Calculated properties

## Cu2HgSiS3Te (Cm)
DFT-r2SCAN results
a: 8.029 angstrom
lattice parameter b: 7.972 angstrom
c lattice constant: 6.559 angstrom

## Al₄RuMo (Cmmm), (1 0 0) surface, film 4.5 angstroms in thickness
DFT-r2SCAN results
density of states N(E) averaged over approximately EF ± 0.2 eV: 0.799 states/eV per atom

## HfCo6Si6 (P6/mmm)
DFT-PBEsol results
formation energy from the elements: -0.67 eV atom⁻¹

## Hg₂As₃Br (C2/c)
DFT-r2SCAN results
a: 8.183 angstrom
lattice parameter b: 9.374 angstrom
c lattice constant: 8.262 angstrom
experiment: a = 8.091, b = 9.3, c = 8.108 Å (on the paper's own axes)

## Cu₂K₃RbAs₂ (Pm), neutral As-site vacancy (VAs) (8-fold site), 32-atom supercell
DFT-HSE06 results
remark: doubtful: a label or description may not fit the structure that was computed
calculated maximum bandgap in the neighbourhood of the Fermi energy: 0.755 eV

## Al₄GaAu₃La₂ (P4̄m2), neutral Al-on-La antisite defect (AlLa), relative to the pure elements, supercell of 30 atoms
DFT-PBEsol results
ΔEf: 3.54 eV

## hexagonal perovskite Ta₄Ba₅O₁₅, Cs incorporated on the Ba sublattice (CsBa) (site 1 of 3), substitution level 1/5
DFT-PBEsol results
remark: doubtful
net magnetic moment of the simulation cell (spin only): 0.397 μB
largest on-site spin moment: 0.042 μB

## RuCu3O6 (R-3), Rh substituting for Ru (site 1 of 2), 1 in 4
DFT-r2SCAN results
remark: doubtful: the cells may be in different spin or electronic states, so their differences needn't come from the stated change
spin polarization near the Fermi level: 39.33 %
net magnetic moment of the simulation cell (spin only): 5 μB
largest on-site spin moment: 1.227 μB

## InPdBa (C2/m), (0 0 1) surface, film 11.4 angstroms in thickness
DFT-PBEsol results
specific surface energy: 0.46 J/m^2

## AgBrCl (Cm), 2D sheet, 4 ML
mBEEF results
density of states N(E) averaged over approximately EF ± 0.2 eV: 0.755 states/eV per atom

## In₄ZnCa, slab model of the (110) surface, film thickness ~13 Å, plane indexed on the ordered lattice, Mg replacing the outermost Ca atoms
HISS results
vacuum work function: 4.10 eV

## RhNb₂ (I4/mcm)
r2SCAN+SOC results
calculated band-gap energy: 0.00 eV